DFT results

InN (F-43m) by PBEsol => cell volume per atom 15.5 Å³/atom; vs experiment: InN (P63mc): volume = 15.39 Å³/atom (diffraction)